Calculated properties

compound, symmetry, system, method, result, experimental value
Ta2LiAgS6, #65, at 1.5 GPa, revTPSS, average DOS within approximately ±0.2 eV of the Fermi level 0.202 states/eV per atom, -
cubic Rh2CuO4, -, +1.5% uniaxial strain along [110], AM05, maximum atom-resolved spin moment 0.143 μ_B, "unstrained Rh2CuO4 (tetragonally distorted spinel, I41/amd): ordered moment 0.56 μB (powder, for Cu, 4 K, neutron scattering)"
Mg3F2Br4, #139, +1.2% biaxial strain in the (001) plane, PBEsol, lattice parameter a 7.816 Å; unit-cell parameter c 7.553 Å; volumetric mass density 3.099 g cm⁻³; ⟨d_NN⟩ 2.259 Å; shortest center-to-vertex distance in the F coordination polyhedron 1.888 Å; longest F–neighbour distance in the first coordination sphere 1.888 Å, -
HfTa, Cm, -, PBEsol, average DOS within approximately ±0.2 eV of the Fermi level 1.427 states/eV per atom, -